First-principles data

NiPdF4 (P21/c) by r²SCAN => enthalpy of formation -1.82 eV atom⁻¹
RbCdCl3 (Pnma) by r2SCAN+rVV10 => enthalpy of formation -1.83 eV atom⁻¹ [expt.: formation enthalpy = -856.3 kJ/mol, or -1.775 eV per atom (by solution calorimetry)]
SrCu4As2 (strontium copper arsenide) (R-3m) by GGA-PBE => enthalpy of formation -0.35 eV atom⁻¹
MgMnVSe3 (P3m1) by r2SCAN+rVV10 => enthalpy of formation -1.11 eV atom⁻¹
YRu2Si2 (yttrium ruthenium silicide) (I4/mmm) by r²SCAN => enthalpy of formation -0.97 eV atom⁻¹
NBrCl4 (R3m) by optB86b-vdW => enthalpy of formation 0.12 eV atom⁻¹
ScFe4Si2 (scandium iron silicide) (Pnnm) by GGA-PBE => enthalpy of formation -0.50 eV atom⁻¹
FeNiSi2 (P21) by r²SCAN => enthalpy of formation -0.39 eV atom⁻¹
AgBa2O4 (silver barium oxide) (I4/mmm) by r²SCAN => enthalpy of formation -1.77 eV atom⁻¹
CrSnF6 (chromium tin fluoride) (I4/mmm) by r2SCAN+U => enthalpy of formation -2.71 eV atom⁻¹
Sm3Hg5 intermetallic (Cmcm) by r²SCAN => enthalpy of formation -0.57 eV atom⁻¹
Li3Ni6BeB2 (R-3m) by r²SCAN => enthalpy of formation -0.18 eV atom⁻¹
RaPtF6 (radium platinum fluoride) (R-3) by r2SCAN+rVV10 => enthalpy of formation -2.69 eV atom⁻¹
K2Cd2Te3 (potassium cadmium telluride) (Cmc21) by r²SCAN => enthalpy of formation -0.84 eV atom⁻¹
EuZn2Al2 intermetallic (I4/mmm) by r²SCAN => enthalpy of formation -0.40 eV atom⁻¹
YSiBO5 (P31) by r²SCAN => enthalpy of formation -3.23 eV atom⁻¹
SrScF5 (strontium scandium fluoride) (P4/nmm) by r2SCAN+rVV10 => enthalpy of formation -4.23 eV atom⁻¹
NiFe2TcO6 (R32) by r2SCAN+U => enthalpy of formation -1.61 eV atom⁻¹
rhombohedral Sb2Te3 (R-3m) by r2SCAN+D3 => enthalpy of formation -0.13 eV atom⁻¹ [expt.: formation enthalpy = -56.5 kJ/mol (rhombohedral, 298 K)]
hexagonal Li3P (P63/mmc) by r2SCAN+rVV10 => enthalpy of formation -0.79 eV atom⁻¹
alpha-GaAgO2 by r2SCAN+rVV10 => enthalpy of formation -1.47 eV atom⁻¹
Cd2AsCl2 (P21/c) by r²SCAN => enthalpy of formation -0.90 eV atom⁻¹
alpha-MoCl3 by r2SCAN+U+rVV10 => enthalpy of formation -1.31 eV atom⁻¹ [expt.: formation enthalpy = -403.3 kJ/mol (α, 298.15 K)]
SnSe (tin selenide) (Pmmn) by r²SCAN => enthalpy of formation -0.41 eV atom⁻¹ [expt.: SnSe (Pnma): formation enthalpy = -94.1 kJ/mol, or -0.488 eV/atom (298 K)]